Simulation summary

Ru3 Ti4 in R-3, no. 148 / HSE06 (remark: doubtful: it includes the strain energy of another functional's geometry) / E_f -0.81 eV per atom
C3 Ge6 Si5 in Cm, no. 8, uniaxial strain ∥ [001]: +2%, transverse dimensions constant / AM05 / N(E) within ~0.4 eV of E_F 0.080 states/eV per atom
C2 Cl3 N1 in P21/c, no. 14, at 1.5 gigapascals / r²SCAN+D3(BJ) / density 2.147 g/cm^3 / mean NN distance 1.513 Å / average distance from the Cl site to the atoms in its nearest-neighbour shell 1.774 Å
Al5 Ni3 in C2/m, no. 12, +3% biaxial strain parallel to (001), zero out-of-plane strain / r²SCAN / N(E) within ~0.2 eV of E_F 0.308 states/eV per atom / strain-induced change in total energy 17.99 meV/atom / average in-plane stress (tensile positive) 6.920 GPa
RbCN in R3m, on the lattice of KCN / PBEsol / effective mass of electrons 0.76 m_0
WP2 in Cmc21 / r²SCAN / longest P–neighbour distance in the first coordination sphere 2.152 Å
Ag2HgSnS3Se in P1 / PBEsol / density 5.952 g/cm^3 / mean NN distance 2.482 Å
W3S4Se2 in P3m1 / vdW-DF2 / computed direct gap E_g,dir 1.114 eV
Cd2 S7 Zn5 in R3m, no. 160 / r²SCAN / a 3.893 Å / length of lattice vector c 67.74 Å / density 4.348 g/cm^3 / mean NN distance 2.358 Å
Ba2 La1 O6 Ta1 in R-3, no. 148, [1-100] axis strained uniaxially by -0.75% / AM05 (remark: doubtful) / harmonic average of the effective mass of holes over crystal directions 1.652 m_0
C2 Hf1 Ti2 in P3m1, no. 156, at 2.5 gigapascals / PET-OMat-S (machine-learned potential) / atomic volume 13.2 Å³ per atom
cotunnite HfO2, [010] axis strained uniaxially by +2% / BEEF-vdW / atomic volume 10.2 Å³ per atom; vs observed: unstrained HfO2 (P21/c): volume = 11.53 Å³/atom (diffraction)
Co1 P1 S1 in Pca21, no. 29 / PBEsol (remark: doubtful: two programs disagree under PBEsol) / extinction coefficient κ (λ = 589 nm) 2.183
As1 Np1 S1 in P4/nmm, no. 129, +1.5% biaxial strain parallel to (001), zero out-of-plane strain / r²SCAN / N(E) within ~0.2 eV of E_F 0.534 states/eV per atom / electron spin polarization in an energy window around E_F 71.64 % / largest local magnetic moment (spin contribution) 3.587 μ_B / strain-induced change in total energy 7.051 meV/atom / average in-plane stress (tensile positive) 3.319 GPa
Bi1 Cd1 P1 Sr2 in Cmc21, no. 36 / AM05 / computed direct gap E_g,dir 0.244 eV
H1 O1 Sc1 Se1 in P21/m, no. 11, using the LuHOSe cell parameters / SevenNet-0 (machine-learned potential) / arithmetic mean of the Voigt and Reuss shear moduli 19.73 GPa / Hill-averaged Young's modulus 52.62 GPa / Poisson's ratio (Hill) 0.334 / polycrystalline longitudinal sound velocity 4.636 km/s / aggregate shear-wave velocity V_S 2.315 km/s / Debye temperature from elastic wave velocities 307.5 K